Computed values

At the revPBE level, HfMo2 (Fd-3m) shows a density of states N(E) averaged over approximately EF ± 0.2 eV of 0.528 states/eV per atom.
At the SevenNet-0 (machine-learned potential) level, Al3Co2Mn3 (P-6m2, #187) (remark: without LO-TO splitting) shows a top zone-centre optical mode of 352 cm⁻¹.
At the r²SCAN level, zincblende silicon carbide (+1.5% strain applied along the [110] axis) (remark: doubtful: the result may have an error that comes from the set-up or the analysis) shows an electron effective mass m* of 0.30 mₑ. In the lab, unstrained SiC (zincblende, F-43m) shows an electron mass of 0.31 m_e.
At the GGA-PBE level, PdSe (P42/m) (+1.5% biaxial strain in the (001) plane) shows an E_strained − E_unstrained of 3.404 meV/atom and an average of the two in-plane principal stresses (tension taken as positive) of 1.794 GPa.
At the GGA-PBE level, ZnPdMg4 (C2/m, #12) (-0.5% strain applied along the [010] axis) shows a mean atomic volume of 19 Å3/atom.
At the GGA-PBEsol level, ordered LiTa0.5Nb0.5O3 (R3, #146) (+1.2% strain applied along the [0001] axis) shows a hole eff. mass (directional harmonic avg.) of 1.943 mₑ, an E_strained − E_unstrained of 0.880 meV/atom and a uniaxial stress (tension positive) of 2.538 GPa.
At the RPBE+D3 level, SnZnO2 (P4mm, #99) (remark: doubtful) shows a hole eff. mass (directional harmonic avg.) of 1.002 mₑ.
At the PET-MAD-S 1.6 (machine-learned potential) level, tungsten mononitride (P-6m2, #187) (in the TaN lattice) shows a lowest ω_opt(Γ) (< 0 if imaginary) of 326.3 cm⁻¹.
At the GGA-PBEsol level, VFe (Pm-3m) (-1.5% biaxial strain in the (001) plane) shows a mean atomic volume of 11 Å3/atom. In experiments on unstrained VFe (Pm-3m), the volume is 12.32 Å³/atom (diffraction).
At the r²SCAN+rVV10 level, WTaS3Te (P3m1, #156) shows a mean atomic volume of 20 Å3/atom.
According to AM05, Ga2PdPt (P4/mmm, #123) has a density of states N(E) averaged over approximately EF ± 0.2 eV of 0.349 states/eV per atom and an average band velocity magnitude at EF of 8.302 10⁵ m/s.
According to HSE, Al2PSb (R3m) has a computed Eg (direct) of 1.132 eV.
At the r²SCAN level, WMoGe2Si2 (Amm2) (+3% biaxial strain in the (001) plane) shows a mean atomic volume of 15 Å3/atom.
According to GGA-PBE, CsCl-type ruthenium aluminide (+2% strain applied along the [111] axis) has a density of states N(E) averaged over approximately EF ± 0.2 eV of 0.824 states/eV per atom, an average band velocity magnitude at EF of 5.368 10⁵ m/s, an E_strained − E_unstrained of 4.833 meV/atom and a uniaxial stress (tension positive) of 5.679 GPa.
At the DFT-LDA level, carobbiite (potassium fluoride) ((001) biaxial strain, ε∥ = +2.4%, ε⊥ = 0) (remark: without LO-TO splitting) shows a top zone-centre optical mode of 218 cm⁻¹. When unstrained KF (Fm-3m) is measured, the highest zone-centre phonon is 185.8 cm⁻¹.
According to GGA-PBE, SnZrSr2O6 (C2/m, #12) has an electron effective mass m* of 0.49 mₑ.
According to BLYP, Cu3Co (Cmmm, #65) (+1% strain applied along the [100] axis) has a density of states N(E) averaged over approximately EF ± 0.2 eV of 0.669 states/eV per atom, an average band velocity magnitude at EF of 3.495 10⁵ m/s, a spin polarization near EF of -50.61 % and a largest atomic spin magnetic moment of 1.330 μB.
According to EAM (force field), Pd3Co11 (P3m1, #156) ((0001) in-plane biaxial strain of +1.2%) has a mean atomic volume of 12 Å3/atom.
According to r²SCAN, HfWO5 (I4mm) has an electron effective mass m* of 0.48 mₑ.
At the DFT-LDA level, cubic strontium hafnate (Pm-3m, #221) shows an E_form of -3.8 eV atom⁻¹. When SrHfO3 (Pnma) is measured, the formation enthalpy is -426.26 kcal/mol (298 K).
According to r²SCAN, chromium trioxide (Ama2, #40) has a computed E_gap of 2.1 eV. Measurements on it find a band gap of 2.0 eV.
At the PET-OMat-S (machine-learned potential) level, Ti2AlTlS6 (Pmm2, #25) (remark: doubtful: it relaxed to a cell whose proportions differ from the given one's by over 8%) shows a lowest ω_opt(Γ) (< 0 if imaginary) of 24.98 cm⁻¹.
According to PET-OMAD-S (machine-learned potential), ordered Zr0.75Ti0.25Si (Pm, #6) (remark: without LO-TO splitting) has a top zone-centre optical mode of 410 cm⁻¹.
At the r²SCAN level, ordered AgTa0.5Nb0.5S3 (P4/m, #83) (at p = 6 GPa) shows a density of states N(E) averaged over approximately EF ± 0.2 eV of 0.172 states/eV per atom.
At the PBEsol+D3 level, CuAgF4 (P2_1/c, #14) (applied [001]–[010] shear of +2.4%) (remark: doubtful: it relaxed to a cell whose proportions differ from the given one's by over 8%) shows a computed E_gap of 0.0 eV.
According to GGA-PBE, copper (Fm-3m, #225) has an elastic modulus C44 of 86.61 GPa, a ν (Hill average) of 0.337, an isotropic aggregate VP of 4.932 km/s, a polycrystalline transverse sound velocity of 2.445 km/s and a θD from the mean sound velocity of 358.4 K. Measurements on it find a C44 of 75.4 GPa (single crystal, 298 K, adiabatic), a Poisson's ratio of 0.34 (isotropic), a longitudinal speed of sound of 5010 m/s (298 K, rolled), a transverse speed of sound of 2300 m/s (fcc) and a Debye temperature of 343 K (calorimetric, low temperature).
According to GGA-PBE, Li2SbOF5 (P3_1, #144) ((0001) in-plane biaxial strain of +0.8%) has an ε⊥ (normal to the (0001) plane) of -0.287 %.
At the GGA-PBEsol level, alpha-gallium phosphate (P3_121, #152) (remark: doubtful: it includes the strain energy of another functional's geometry) shows a total-energy difference E − E_C2221 of -9.02 meV/atom.
At the PBE+D3(BJ) level, ZrTe2 (P-3m1) (+2% biaxial strain in the (0001) plane) shows a lowest ω_opt(Γ) (< 0 if imaginary) of 101.6 cm⁻¹.
According to DFT-LDA, VSn4S9Se (P3m1) has a net spin moment of 0.1 Bohr magnetons per atom.
According to HSE06@PBE, Tl6SiGeF14 (Cmmm) (at 3 GPa) has a computed E_gap of 4.5 eV.
According to GGA-PBEsol, a sheet of Sb2STe2 (+0.75% biaxial strain in its plane) (remark: doubtful) has an E_vac − E_VBM of 5.8 eV.